Simulation summary

Calculations on Cd2Zn4SeS5 (P1) with SevenNet-l3i5+D3(BJ) (machine-learned potential) yield an average volume per atom of 21.8 Å³ per atom.
Calculations on monoclinic CSi2 (C2/m) with r2SCAN yield an average volume per atom of 13.3 Å³ per atom.
Calculations on GeV2S4Se2 (P-3m1) with r2SCAN+rVV10 yield an average volume per atom of 19.4 Å³ per atom.
Calculations on hexagonal Zr2Ti (P6/mmm) with r2SCAN yield an average volume per atom of 20.8 Å³ per atom.
Calculations on AlN (F-43m) (at 1.5 GPa) with PBEsol yield an average volume per atom of 10.4 Å³ per atom. In experiments on AlN (P63mc) at ambient pressure, the volume is 10.43 Å³/atom (diffraction).
With r2SCAN+rVV10, we obtain for monoclinic SnZr2S6 (C2/m) an average volume per atom of 23.1 Å³ per atom.
With HSE06, we obtain for Ag5H4F (R-3m) an average volume per atom of 11.3 Å³ per atom.
Calculations on n = 3 Ruddlesden–Popper Ti3Sr4O10 (biaxially strained by -0.5% in the (001) plane) with r2SCAN+D3(BJ) yield an average volume per atom of 12.4 Å³ per atom.